DFT results

compound	space group	system	functional	result	measured
NaOH	-	P_O defect in a sheet, P doping level: 25%	HSE06 hybrid DFT	calculated widest gap near the Fermi level 1.593 eV; calculated gap between filled and empty levels 0.000 eV; net spin moment of the cell 1 μB; largest spin moment on one atom 0.413 μB	-
MgCdZnTe₃	P3m1	-	HSE06 hybrid DFT	calculated widest gap near the Fermi level 1.888 eV; calculated gap between filled and empty levels 1.888 eV	-
rutile SnO₂	P4₂/mnm	Hᵢ× defect, biaxially strained by +3% in the (001) plane, cell of 24 atoms	r2SCAN meta-GGA	calculated widest gap near the Fermi level 1.647 eV; calculated gap between filled and empty levels 0.000 eV	undoped SnO2 (rutile, P42/mnm): band gap = 3.8 eV (powder, UV-vis-NIR diffuse reflectance)
ScZnInO₄	R3m	V_O× defect (next to 1 Sc and 3 Zn), cell size N_atoms = 28	DFT-LDA	calculated widest gap near the Fermi level 0.916 eV; calculated gap between filled and empty levels 0.916 eV	-
monoclinic HfO2	P21/c	Nb substituting for Hf, 12.5% Nb	HSE06@PBE	calculated widest gap near the Fermi level 3.599 eV; calculated gap between filled and empty levels 1.462 eV; net spin moment of the cell 1 μB; largest spin moment on one atom 0.675 μB	undoped HfO2 (monoclinic, P21/c): band gap = 5.8 eV
Zr₃Sn₃N₈	R3̄m	V_Zr× defect (6-fold site), cell size N_atoms = 28	DFT-LDA	calculated widest gap near the Fermi level 1.568 eV; calculated gap between filled and empty levels 0.000 eV	-
KNbO3	Amm2	under -1% of biaxial strain in the (100) plane	DFT-LDA	calculated widest gap near the Fermi level 1.777 eV; calculated gap between filled and empty levels 1.777 eV	-
Sc₃In₂N₅	C2/m	-	r2SCAN meta-GGA	calculated widest gap near the Fermi level 2.002 eV; calculated gap between filled and empty levels 2.002 eV	-
Cd₂SSe	P3m1	Cdᵢ× defect, cell size N_atoms = 36	HSE06@PBE	calculated widest gap near the Fermi level 0.947 eV; calculated gap between filled and empty levels 0.407 eV	-
Ta₂O₅	Cmmm	+0.8% biaxial strain in the (001) plane	B3LYP+D3(BJ)-ATM	calculated widest gap near the Fermi level 3.965 eV; calculated gap between filled and empty levels 3.965 eV	Ta2O5 (phase not stated): band gap = 4.0 eV (n-type)
skutterudite IrSb₃	-	Rh_Ir defect, 1 in every 8 substituted	HSEsol	calculated widest gap near the Fermi level 0.570 eV; calculated gap between filled and empty levels 0.570 eV	-
Si5Ge3	P-43m	-	PBE0@PBE	calculated widest gap near the Fermi level 1.621 eV; calculated gap between filled and empty levels 1.621 eV	-